DFT results

Q: What does DFT (PBE) give for InAlS3 (R-3) (remark: without LO-TO splitting)?
A: The ω_max(Γ) is 359 cm-1.

Task: estimate the PET-OMat-S (machine-learned potential) result for a neutral antimony-on-arsenic antisite in orthorhombic As1 Ga1 In2 Sb2 (#31) (24-atom cell, from the pure elements).
Answer: formation energy 0.3 eV

Q: What does DFT (PBEsol) give for titanium at the gallium position in CuAu-type InGaAs₂ (1 in 8) (remark: doubtful)?
A: The substitution energy is 0.5 eV.

Q: What does DFT (PBEsol) give for the (1 1 0) orthorhombic Ge1 Na2 O4 Zn1 surface (#20) (10.9 Å film)?
A: The mean NN distance is 1.898 Å, the distance between the top and bottom atomic planes of the slab is 9.083 Å and the minimum nearest-neighbour distance is 1.723 Å.

Q: What does PET-OMAD-S+D3(BJ) (machine-learned potential) give for rhombohedral Sb1 Sc1 Se2 Te1 (#160)?
A: The cell volume per atom is 25 Å³ per atom.

Q: What does DFT (PBEsol) give for Cd (Fm-3m)?
A: The density of states within about 0.2 eV of the Fermi energy is 0.349 states/eV per atom and the mean Fermi speed is 14.86 10⁵ m/s.

Task: estimate the PBE+D3(BJ) result for the (001) surface of stishovite (SiO2) (P42/mnm) (6.7 Å film) (remark: doubtful: it includes the strain energy of another functional's geometry).
Answer: surface energy σ 3.1 J/m^2
In experiments on SiO2 (amorphous), the mean surface energy is 0.259 J/m² (296 K, surface in air, HF solution calorimetry).

Q: What does DFT (PBE) give for a 2D sheet of tantalum(IV) sulfide?
A: The density of states within about 0.4 eV of the Fermi energy is 0.460 states/eV per atom.

Q: What does PBE+D3(BJ) give for a 2D sheet of rhombohedral antimony tritelluride (#166) (2 layers)?
A: The mean NN distance is 3.022 Å, the vertical distance between the top and bottom atoms is 17.36 Å and the average layer-to-layer distance is 9.992 Å.

Q: What does DFT (PBE) give for a (110) film of AlP (about 12 Å thick, with N for the outermost P)?
A: The ionization potential is 4.8 eV.

Task: estimate the DFT (PBEsol) result for the (010) surface of TiIrSi2 (P21/m) (6.0 Å film).
Answer: surface energy σ 1.6 J/m^2

Q: What does PET-OMAD-S (machine-learned potential) give for the (1 1 0) Heusler LiIrGa₂ surface (10.6 Å film)?
A: The surface energy σ is 1.0 J/m^2.

Task: estimate the DFT (PBE) result for orthorhombic Fe2 P1 Si1 (#26).
Answer: density of states within about 0.2 eV of the Fermi energy 0.674 states/eV per atom

Q: What does DFT (PBEsol) give for monoclinic Ge1 Hf2 N8 Si3 (#6)?
A: The formation energy per atom is -1.1 eV per atom.

Q: What does PET-OMat-S (machine-learned potential) give for Ni8Ag2Cu2SnSb3 (I4/mmm)?
A: The bulk modulus B_0 is 135 GPa.

Task: estimate the DFT (PBEsol) result for the (1 0 0) orthorhombic Cu1 Mg1 O2 surface (#31) (6.6 Å film).
Answer: mean NN distance 1.837 Å, distance between the top and bottom atomic planes of the slab 6.064 Å and minimum nearest-neighbour distance 1.792 Å

Task: estimate the optB88-vdW result for the (0 0 1) germanium surface (8.5 Å film, hydrogen-capped).
Answer: EA 3.8 eV

Q: What does CHGNet 0.3.0 (machine-learned potential) give for FeSbO4 (I41md)?
A: The cell volume per atom is 12 Å³ per atom.

Q: What does HSEsol give for a film, in (100) orientation, of tantalum arsenide (about 9 Å thick, with Ge for the outermost As) (remark: doubtful: this k-mesh is coarse for a metal)?
A: The electron work function is 4.8 eV.

Q: What does DFT (PBE) give for a neutral vacancy on the zirconium sublattice in CrB-type zirconium monosilicide (28-atom cell)?
A: The mean outward relaxation of the nearest neighbours around the defect is -0.060 Å and the maximum displacement of a host atom from its unrelaxed position is 0.097 Å.

Q: What does DFT (PBE) give for the (1 0 0) orthorhombic In2 S1 Te1 surface (#31) (6.4 Å film)?
A: The ionization potential is 5.3 eV.

Q: What does DFT-LDA give for elemental silver?
A: The density of states within about 0.4 eV of the Fermi energy is 0.292 states/eV per atom.

Task: estimate the DFT (PBE) result for the (1 0 0) tetragonal Cd1 Se5 Zn4 surface (#119) (8.1 Å film).
Answer: theoretical smallest direct gap 1.962 eV
In experiments on Cd0.2Zn0.8Se (alloy, zincblende, F-43m), the band gap is 2.37 eV (film, 300 K, spectroscopic ellipsometry).

Q: What does DFT (PBE) give for CdHg3SeTe3 (Cm)?
A: The formation energy per atom is -0.2 eV per atom.

Q: What does DFT (PBEsol) give for the (1 1 0) tetragonal Co1 Ni1 Si2 surface (#123) (11.8 Å film)?
A: The density of states within about 0.2 eV of the Fermi energy is 0.570 states/eV per atom.

Task: estimate the PBE0@PBE result for selenium at the chlorine position in monoclinic Cl1 Cs1 O3 (#11) (12.5% Se).
Answer: theoretical largest energy gap near the Fermi level 4.904 eV, theoretical energy of the lowest unoccupied state relative to the highest occupied state 2.998 eV, total magnetization of the cell 1 μ_B and maximum site-projected spin moment 0.145 μ_B

Q: What does r2SCAN meta-GGA give for the (1 0 0) orthorhombic S4 Se1 Zn5 surface (#44) (7.7 Å film)?
A: The theoretical energy gap is 2.9 eV.

Task: estimate the DFT-LDA result for zirconium at the niobium position in orthorhombic Nb1 Si4 Ti1 (#22) (1 in 6) (remark: doubtful: it includes the strain energy of another functional's geometry).
Answer: substitution energy 0.1 eV

Task: estimate the DFT (PBEsol) result for the (100) surface of TiTaGe2Si2 (C2) (4.3 Å film).
Answer: surface energy σ 1.7 J/m^2

Task: estimate the r2SCAN meta-GGA result for a neutral vacancy on the ruthenium sublattice (site 1 of 3) in orthorhombic O8 Ru3 W1 (#47) (24-atom cell).
Answer: mean outward relaxation of the nearest neighbours around the defect 0.226 Å and maximum displacement of a host atom from its unrelaxed position 0.280 Å

Task: estimate the rSCAN result for Sn2Ge2Se3Te (Pm).
Answer: hole conductivity effective mass (directional harmonic mean) 0.270 m0

Q: What does DFT-LDA give for the (110) surface of L10 NiCu (P4/mmm) (10.5 Å film) (remark: doubtful: it includes the strain energy of another functional's geometry)?
A: The surface energy σ is 2.5 J/m^2.